Q: What does DFT (r2SCAN) give for Pca2_1 HfO2 with 12.5 cat.% Al clustered on adjacent cation sites and compensating V_O on 3.12% of O sites (Hf28Al4O62 cell at its equilibrium lattice parameters) (remark: not checked against measurements)?
A: The unit-cell edge length a is 5.250 Å, the lattice constant b is 4.984 Å and the unit-cell parameter c is 5.039 Å.

Task: estimate the DFT (PBEsol) result for B2 ruthenium monosilicide.
Answer: lattice parameter along the a axis 2.910 Å
In the lab, it shows a = 2.909 Å (CsCl type).

Q: What does RPBE give for Mo (molybdenum) in Im-3m?
A: The lattice parameter along the a axis is 3.175 Å.
Experiment gives it a = 3.147 Å (powder, 298 K, X-ray diffraction).

Q: What does DFT (r2SCAN) give for rocksalt-structured Al0.83Sc0.17N with substitutional Lu at a cation fraction of 4.17% (stress-free, Al38Sc8Lu2N48 SQS supercell, one configuration) (remark: not checked against measurements)?
A: The unit-cell edge length a is 4.171 Å.

Q: What does r2SCAN+rVV10 give for ZnO:Na,Al (16.7 and 16.7 cat%, respectively), layered hexagonal structure with the layers fixed flat (stress-free, Zn32Na8Al8O48 SQS supercell, one configuration) (remark: not checked against measurements)?
A: The unit-cell edge length a is 3.456 Å and the unit-cell parameter c is 4.328 Å.

Q: What does DFT (r2SCAN) give for zinc blende Ga0.75Sc0.25N with La on 4.17% of the cation sites (stress-free, one quasi-random Ga34Sc12La2N48 cell) (remark: not checked against measurements)?
A: The unit-cell edge length a is 4.637 Å.

Q: What does DFT (r2SCAN) give for Lu-doped wurtzite GaN with Lu on 16.7% of cation sites ((0001) film, +2% biaxial strain, one Ga40Lu8N48 SQS) (remark: not checked against measurements)?
A: The unit-cell edge length a is 3.338 Å and the unit-cell parameter c is 5.162 Å.

Q: What does r2SCAN+rVV10 give for polar orthorhombic HfO2 (space group 29) with a cation-site Si fraction of 9.38% (stress-free, Hf29Si3O64 SQS supercell, one configuration) (remark: not checked against measurements; the polar phase is strongly distorted)?
A: The unit-cell edge length a is 5.293 Å, the lattice constant b is 4.953 Å and the unit-cell parameter c is 5.017 Å.

Q: What does r2SCAN+rVV10 give for MoS2 in P63/mmc (2H polytype)?
A: The lattice parameter along the a axis is 3.174 Å and the c-axis length is 12.426 Å.

Task: estimate the DFT (r2SCAN) result for barium magnesium germanide (BaMg4Ge3) in P4/mmm.
Answer: lattice parameter along the a axis 4.630 Å and c-axis length 8.739 Å
In experiments on it, a = 4.633 Å.

Task: estimate the DFT (LDA) result for polar o-HfO2 with 6.25% of the cations replaced by Sr, placed by filling adjacent cation planes normal to its b axis in turn, and 3.12% of the O sites vacant for compensation (Hf30Sr2O62 cell at its equilibrium lattice parameters) (remark: not checked against measurements).
Answer: unit-cell edge length a 5.204 Å, lattice constant b 4.983 Å and unit-cell parameter c 5.045 Å

Q: What does DFT (r2SCAN) give for intermetallic LuCd2 in P6/mmm (remark: the lattice has imaginary phonons at 295 K in one or more functionals)?
A: The lattice parameter along the a axis is 4.872 Å and the c-axis length is 3.367 Å.

Task: estimate the r2SCAN+rVV10 result for Sc-doped zinc-blende GaN (25% of cations replaced) (stress-free, Ga36Sc12N48 SQS supercell, one configuration).
Answer: unit-cell edge length a 4.583 Å

Q: What does DFT (r2SCAN) give for intermetallic Hf5Rh2In4 in Pbam (cell edges c, a, b in order of increasing length)?
A: The lattice parameter along the a axis is 7.567 Å, the lattice parameter b is 17.393 Å and the c-axis length is 3.354 Å.
In experiments on it, a = 7.575, b = 17.321, c = 3.334 Å (diffraction, on the paper's own axes).

Task: estimate the r2SCAN+rVV10 result for Sc-doped wurtzite GaN with Sc on 41.7% of cation sites ((0001) film, -3% biaxial strain, one Ga28Sc20N48 SQS) (remark: not checked against measurements).
Answer: unit-cell edge length a 3.233 Å and unit-cell parameter c 5.360 Å

Q: What does DFT (LDA) give for Al0.75Sc0.25N, layered hexagonal, buckling suppressed by constraint, Y dopant on 8.33% of cation sites (lattice-matched in plane to wurtzite (0001), biaxially strained by -1%, one SQS supercell (Al32Sc12Y4N48)) (remark: not checked against measurements)?
A: The unit-cell edge length a is 3.233 Å and the unit-cell parameter c is 4.530 Å.

Q: What does DFT (r2SCAN) give for yttrium- and cerium-doped Pca2_1 HfO2 with the two dopants on 6.25% and 3.12% of the cation sites respectively and 1.56% of the O sites vacant for charge compensation (stress-free, Hf29Y2CeO63 SQS supercell, one configuration)?
A: The unit-cell edge length a is 5.267 Å, the lattice constant b is 5.059 Å and the unit-cell parameter c is 5.100 Å.

Task: estimate the r2SCAN+rVV10 result for the 180° domain wall on the (21-30) plane in wurtzite Al0.667Ga0.333N (IDB* inversion domain boundary, kinks every 2½ unit cells, wall step by motion of these kinks, one realization of random disorder on 216 sites).
Answer: a-axis length of the single-domain crystal 3.126 Å and c (single domain) 5.049 Å

Q: What does DFT (PBEsol) give for layered hexagonal (held flat) Ga0.75Sc0.25N with Y on 12.5% of the cation sites (stress-free, one quasi-random Ga30Sc12Y6N48 cell) (remark: not checked against measurements)?
A: The unit-cell edge length a is 3.501 Å and the unit-cell parameter c is 4.616 Å.

Task: estimate the r2SCAN+rVV10 result for anatase TiO2 with 4 La for Ti and 2 O vacancies in 8 formula units (lowest arrangement found, stress-free, space group P21/c, the ideal anatase cell's axes a ≤ b) (remark: not checked against measurements; the anatase cell is probably only metastable; the anatase cell is partly reconstructed).
Answer: unit-cell edge length a 3.740 Å, lattice parameter b 4.030 Å, c-axis length 11.834 Å, V/f.u. 44.16 Å^3 and largest departure of a unit-cell angle from 90° 8.0 deg

Task: estimate the r2SCAN+rVV10 result for wurtzite Al0.83Sc0.17N with Gd on 16.7% of the cation sites (stress-free, one quasi-random Al32Sc8Gd8N48 cell) (remark: not checked against measurements).
Answer: unit-cell edge length a 3.310 Å and unit-cell parameter c 5.113 Å

Task: estimate the r2SCAN+rVV10 result for Ga-doped wurtzite Al0.67Sc0.33N with Ga on 25% of cation sites (stress-free, Al20Sc16Ga12N48 SQS supercell, one configuration).
Answer: unit-cell edge length a 3.273 Å and unit-cell parameter c 5.078 Å

Task: estimate the DFT (LDA) result for layered hexagonal (held flat) Al0.67Sc0.33N with La on 12.5% of the cation sites (stress-free, one quasi-random Al26Sc16La6N48 cell) (remark: not checked against measurements).
Answer: unit-cell edge length a 3.567 Å and unit-cell parameter c 4.308 Å

Q: What does DFT (r2SCAN) give for polar orthorhombic Hf0.5Zr0.5O2 (space group 29) with cation-site La at 6.25% and compensating O vacancies on 1.56% of the O sublattice ((001) film, -3% biaxial strain, one Hf15Zr15La2O63 SQS) (remark: not checked against measurements)?
A: The unit-cell edge length a is 5.139 Å, the lattice constant b is 4.925 Å and the unit-cell parameter c is 5.235 Å.

Task: estimate the DFT (PBEsol) result for gadolinium- and gallium-doped Pca2_1 ZrO2 with the two dopants on 6.25% and 6.25% of the cation sites respectively and 3.12% of the O sites vacant for charge compensation (stress-free, Zr28Gd2Ga2O62 SQS supercell, one configuration) (remark: not checked against measurements).
Answer: unit-cell edge length a 5.260 Å, lattice constant b 5.063 Å and unit-cell parameter c 5.105 Å

Q: What does DFT (PBEsol) give for sphalerite-type GaN with Mg and Hf occupying 12.5% and 12.5% of the cation sublattice, respectively (stress-free, Ga36Mg6Hf6N48 SQS supercell, one configuration) (remark: not checked against measurements)?
A: The unit-cell edge length a is 4.577 Å.

Q: What does DFT (LDA) give for polar orthorhombic Hf0.5Zr0.5O2 (space group 29) with cation-site La at 12.5% and compensating O vacancies on 3.12% of the O sublattice ((001) film, 0% biaxial strain, one Hf14Zr14La4O62 SQS) (remark: not checked against measurements; the polar phase is strongly distorted)?
A: The unit-cell edge length a is 5.228 Å, the lattice constant b is 5.067 Å and the unit-cell parameter c is 5.112 Å.

Q: What does DFT (LDA) give for layered hexagonal (held flat) AlN with La on 4.17% of the cation sites (stress-free, one quasi-random Al46La2N48 cell) (remark: not checked against measurements)?
A: The unit-cell edge length a is 3.314 Å and the unit-cell parameter c is 4.201 Å.

Q: What does DFT (LDA) give for rock salt GaN with In on 41.7% of the cation sites (stress-free, one quasi-random Ga28In20N48 cell) (remark: not checked against measurements)?
A: The unit-cell edge length a is 4.436 Å.

Q: What does DFT (LDA) give for Al0.83Sc0.17N, layered hexagonal, buckling suppressed by constraint, La dopant on 8.33% of cation sites (stress-free, Al36Sc8La4N48 SQS supercell, one configuration) (remark: not checked against measurements)?
A: The unit-cell edge length a is 3.434 Å and the unit-cell parameter c is 4.285 Å.

Task: estimate the DFT (r2SCAN) result for scandium platinum silicide (ScPtSi) in Pnma (lattice parameters b < a < c).
Answer: lattice parameter along the a axis 6.607 Å, lattice parameter b 4.138 Å and c-axis length 7.273 Å

Task: estimate the DFT (LDA) result for rocksalt Al0.75Sc0.25N co-doped with 8.33% Hf on the cation sublattice and 8.33% C on the anion sublattice (stress-free, Al32Sc12Hf4C4N44 SQS supercell, one configuration) (remark: not checked against measurements).
Answer: unit-cell edge length a 4.203 Å